Simulation summary

r2SCAN+rVV10 gives K$_{4}$BeAs$_{2}$ (No. 166) a volume of 33.6 Å³/atom. Measurements on it find a volume of 34.33 Å³/atom (diffraction). r2SCAN+U+rVV10 gives NaNi$_{2}$AlO$_{6}$ (No. 63) a volume of 11.1 Å³/atom.